Calculated properties

Task: estimate the GW (G0W0@r2SCAN) result for Sn4SiS4Se6 [P3m1].
Answer: computed band gap 0.98 eV

Task: estimate the r2SCAN meta-GGA result for SrZn2F6 [P-31m, trigonal] (-1% uniaxial strain along [1-100]).
Answer: volume 14.1 Å³/atom

Task: estimate the r2SCAN meta-GGA result for YInTe2 [Amm2, orthorhombic].
Answer: volume 29.1 Å³/atom

Task: estimate the r2SCAN meta-GGA result for PbPtO4 [I41md, tetragonal].
Answer: lowest optical phonon at the zone centre (negative if imaginary) -87.57 cm⁻¹

Experimentally, Ba2BiTaO6 (R-3) has a band gap of 3.2 eV (film, 40 nm, optical absorption).
Q: What does HISS give for Ba2BiTaO6 [R-3] (+1% biaxial strain in the (10-10) plane) (remark: doubtful: the cells may differ in a second way, such as a distortion that only some of them made, so their differences needn't come from the stated change)?
A: The computed smallest direct gap is 4.071 eV.

Task: estimate the DFT (PBEsol) result for K2Li2STe [P4mm, tetragonal].
Answer: volume 25.0 Å³/atom

Q: What does r2SCAN meta-GGA give for GaAlNP [R3m] (remark: without LO-TO splitting)?
A: The highest zone-center phonon is 684 cm-1.

Q: What does DFT (PBEsol) give for TiIr2Ga [Fm-3m, cubic] (on the lattice of MnIr2Ga)?
A: The mean distance to the nearest neighbour is 2.602 Å and the mean distance from the Ti site to its 8 nearest neighbours is 2.602 Å.

Q: What does HSE06 hybrid DFT give for Sc2ZnTiO6 [R-3, rhombohedral] (remark: doubtful)?
A: The electron effective mass is 1.54 m_e.

Q: What does DFT (PBEsol) give for InGa6P7 [R3m, rhombohedral] (at 6 GPa) (remark: doubtful)?
A: The mean electronic relative permittivity is 10.38 and the long-wavelength refractive index (mean over directions) is 3.221.

Q: What does AM05 give for MgZn2O3 [I-4m2, tetragonal] (at 2 GPa)?
A: The volume is 11.8 Å³/atom.

Task: estimate the MACE-MPA-0 (machine-learned potential) result for Sr2Bi2O2S3 [C2/m, monoclinic].
Answer: bulk modulus 36 GPa

Task: estimate the rVV10 result for WV2S6 [R-3, rhombohedral].
Answer: volume 17.9 Å³/atom

Q: What does rev-vdW-DF2 give for Sc2Ru3Sn [Cmmm, orthorhombic]?
A: The formation energy is -0.49 eV/atom.

Q: What does MACE-MPA-0 (machine-learned potential) give for Y4AsBiSb2 [Cmmm, orthorhombic] (-3.6% biaxial strain in the (001) plane, other dimensions held)?
A: The energy relative to the unstrained cell is 36.37 meV/atom and the mean in-plane stress, positive in tension is -6.072 GPa.

Task: estimate the PET-OMAD-S (machine-learned potential) result for GaAl2P3 [Immm, orthorhombic].
Answer: shear modulus (Hill average) 39.63 GPa, Young's modulus (Hill average) 105.4 GPa, Poisson's ratio (Hill average) 0.330, longitudinal speed of sound in a polycrystal 6.476 km/s, transverse speed of sound in a polycrystal 3.259 km/s and elastic Debye temperature 431.2 K

Q: What does SevenNet-0 (machine-learned potential) give for LiAg3Ge2O6 [P21, monoclinic]?
A: The shear modulus (Hill average) is 18.17 GPa, the Young's modulus (Hill average) is 49.96 GPa, the highest zone-centre vibration of the computed cell is 738.1 cm⁻¹, the Poisson's ratio (Hill average) is 0.374, the longitudinal speed of sound in a polycrystal is 4.022 km/s and the transverse speed of sound in a polycrystal is 1.802 km/s.

Q: What does MEAM (force field) give for Pt2Mo-type VNi2 (-1.6% biaxial strain in the (001) plane) (remark: doubtful: it relaxed to a cell whose proportions differ from the given one's by over 8%)?
A: The energy relative to the unstrained cell is 7.206 meV/atom and the mean in-plane stress, positive in tension is -5.959 GPa.

Task: estimate the rVV10 result for Sb2STeSe [P2/m, monoclinic].
Answer: computed band gap 0.00 eV

Q: What does PBEsol on HSE06 bands + spin-orbit coupling give for InGaN2 [I-42d, tetragonal] (-0.5% biaxial strain in the (001) plane)?
A: The electron mobility at 300 K (mean over directions) is 2131 cm²/(V s), the electron mobility at 300 K (in the strained plane, on average) is 2183 cm²/(V s), the electron mobility at 300 K (normal to the strained plane) is 2028 cm²/(V s), the hole mobility at 300 K (mean over directions) is 62.27 cm²/(V s), the hole mobility at 300 K (in the strained plane, on average) is 61.16 cm²/(V s) and the hole mobility at 300 K (normal to the strained plane) is 64.49 cm²/(V s).

Q: What does HSE06+D3(BJ) give for SOCl2 [P21/m] (at 2 GPa) (remark: without LO-TO splitting)?
A: The highest zone-center phonon is 1274 cm-1.

Q: What does MACE-MPA-0 (machine-learned potential) give for Ti2Pd2LiAg [Amm2, orthorhombic]?
A: The volume is 16.0 Å³/atom.

Q: What does rVV10 give for Hf2NbSe2Te4 [P3m1] (remark: without LO-TO splitting)?
A: The highest zone-center phonon is 232 cm-1.

Task: estimate the SOGGA result for stannite-type Cu2ZnGeSe4 (+2% biaxial strain in the (001) plane) (remark: without LO-TO splitting).
Answer: highest zone-center phonon 257 cm-1

Task: estimate the BEEF-vdW result for NaGaTe2 [P-3m1].
Answer: density of states within about 0.2 eV of the Fermi level 0.262 states/eV per atom and mean Fermi velocity 3.513 10⁵ m/s

Q: What does DFT (PBEsol) give for LaAlPAs [R3m] (on the lattice of TlAlPAs) (remark: without LO-TO splitting)?
A: The highest zone-center phonon is 481 cm-1.

Q: What does HSE06 hybrid DFT give for CuAgSb [P4/nmm] (remark: without LO-TO splitting)?
A: The highest zone-center phonon is 170 cm-1.

Q: What does vdW-DF3-opt2 give for SrCaMgAsSb [Cmc21]?
A: The computed smallest direct gap is 1.090 eV.

Task: estimate the PBE0-1/3 result for Sn3Si2Ge [Imm2, orthorhombic] (-1.5% biaxial strain in the (001) plane, other dimensions held).
Answer: computed smallest direct gap 2.371 eV, energy relative to the unstrained cell 5.877 meV/atom and mean in-plane stress, positive in tension -2.436 GPa

Task: estimate the r2SCAN meta-GGA result for ZrZn5 [Cmmm, orthorhombic] (remark: without LO-TO splitting).
Answer: highest zone-center phonon 231 cm-1

Q: What does HSE06 hybrid DFT give for Ti2CoS3 [P6322, hexagonal] (remark: not the ground state)?
A: The computed band gap is 0.00 eV.

As measured, unstrained FePt (P4/mmm) has a net moment of 1.7 μB/atom.
Q: What does r2SCAN+rVV10 give for L10 FePt [P4/mmm, tetragonal] (+3% uniaxial strain along [100])?
A: The magnetic moment is 1.81 μB/atom.